At the revPBE level, cubic ZnFe2S4 (space group Fd-3m) shows a magnetic moment per atom of 0.29 μB per atom.
According to PBEsol, monoclinic Ga2YBN4 (space group Cm) has an average distance from the Y site to its 4 nearest neighbors of 2.142 Å.
At the PBEsol level, tetragonal TaNb (space group P4/nmm) ((001) in-plane biaxial strain of -3%) shows a near-Fermi-level density of states (DOS, window half-width ≈ 0.2 eV) of 1.392 states/eV per atom.
According to r2SCAN, PtNiGa2 (space group P4/mmm) has a mean atomic volume of 13.4 Å^3/atom.
According to PBE, Ir2PtNiSi4 (space group Pm) (-3% biaxial strain in the (001) plane) has a theoretical electronic band gap of 0.00 eV.
At the PBEsol level, tetragonal VMn5Co4 (space group P4/mmm) (remark: doubtful) shows a magnetic moment per atom of 1.60 μB per atom.
According to PBEsol, tetragonal aluminum tantalate (space group I41md) has a mean atomic volume of 10.3 Å^3/atom. Experimentally, AlTaO4 (C2/m) has a volume of 11.73 Å³/atom (diffraction).
According to LDA, rhombohedral PbSnPAs (space group R3m) has a formation enthalpy of 0.20 eV atom⁻¹.
According to MACE-MPA-0+D3(BJ) (machine-learned potential), rhombohedral LiTaN2 (space group R-3m) has a lowest q = 0 optical phonon frequency ν_opt (minus sign if imaginary) of -190.3 cm^-1.
According to PBEsol, HgZnS2 (space group P3m1) (-3.6% biaxial strain in the (0001) plane, other dimensions held) has a ΔE vs. the undeformed cell of 27.98 meV/atom and a direction-averaged in-plane stress σ_ip (positive for tension) of -5.863 GPa.
According to SevenNet-l3i5 (machine-learned potential), monoclinic Pb2ZrSnO6 (space group Cm) has a mean atomic volume of 14.9 Å^3/atom.
According to PBEsol, cubic perovskite barium zirconate (remark: without LO-TO splitting) has a top zone-centre optical mode of 500 cm^-1. In experiments on it, the highest zone-centre phonon is 516 cm⁻¹ (cubic perovskite, single crystal, infrared reflectivity with Kramers-Kronig analysis).